According to DFT-PBEsol, GeSi2O6 (space group C222, orthorhombic) (-2.25% biaxial strain in the (001) plane) has an average volume per atom of 14.4 Å³ per atom. When SrRuO3 (Pnma) is measured, the ordered moment is 1.4 μB (for Ru, neutron powder diffraction). At the DFT (r2SCAN) level, cubic perovskite SrRuO3 (remark: not the ground state; doubtful) shows a DOS within ~0.2 eV of EF of 0.236 states/eV per atom, an electron spin polarization in an energy window around EF of -57.99 % and a highest spin magnetic moment among all atomic sites of 1.662 Bohr magnetons. According to AM05, fcc Ta has a DOS within ~0.2 eV of EF of 1.232 states/eV per atom and an avg. Fermi velocity vF of 5.566 10⁵ m/s. Measurements on ZnS (F-43m) find a band gap of 3.66 eV (β). At the hybrid DFT (HSE06) level, sphalerite (ZnS) shows a calculated direct band gap of 3.483 eV.